DFT results

According to PET-OMat-S (machine-learned potential), La3MnBr3 (Pm-3m) (remark: not the ground state) has a volume of 31.9 Å³ per atom.

At the DFT (PBE) level, Ru2Mo (C2/c, monoclinic) shows a volume of 14.4 Å³ per atom.

According to PBE+D3(BJ), In4P3As (R3m, rhombohedral) (ε_biax = -1% in the (0001) plane) has a volume of 26.2 Å³ per atom.

At the DFT (PBEsol) level, WMoO6 (Cmmm, orthorhombic) (pressure: 5 GPa) shows a volume of 14.6 Å³ per atom.

According to DFT (PBEsol), Ga2AlPAs2 (Imm2, orthorhombic) has a volume of 21.9 Å³ per atom.

At the DFT (PBEsol) level, CoPtNi6 (P4/mmm, tetragonal) shows a volume of 11.0 Å³ per atom.

According to r2SCAN meta-GGA, Al3GaAs4 (P-43m, cubic) (ε_biax = -0.75% in the (111) plane) has a volume of 22.7 Å³ per atom.

According to DFT-LDA, SnSiO4 (Cmmm, orthorhombic) has a volume of 9.8 Å³ per atom.

At the DFT (PBEsol) level, Zr5CN4 (R-3m, rhombohedral) (pressure: 6 GPa) shows a volume of 11.7 Å³ per atom.

According to DFT (PBE), MgLa2O4 (I4/mmm, tetragonal) (ε_biax = +1.6% in the (001) plane) has a volume of 14.2 Å³ per atom.

According to DFT (PBEsol), Hg3Sb (Fm-3m) has a volume of 24.1 Å³ per atom.

Experimentally, TlCl (Pm-3m) has a volume of 29.68 Å³/atom (diffraction). At the DFT (PBEsol) level, B1 TlCl shows a volume of 31.7 Å³ per atom.